Compound	Symmetry	Functional	Calculated band gap [eV]	measured
RbYBr4	C2/c	hybrid DFT (HSE06)	5.15	-
beta-ZnP2	P21/c	hybrid DFT (HSE06)	1.45	band gap 1.6 eV (a direct gap, at an unstated temperature, from exciton absorption spectra)
ZnIn3AsSe4	P1	hybrid DFT (HSE06)	1.67	-
Ti8V15O52(AsO4)	R3	hybrid DFT (HSE06)	3.50	-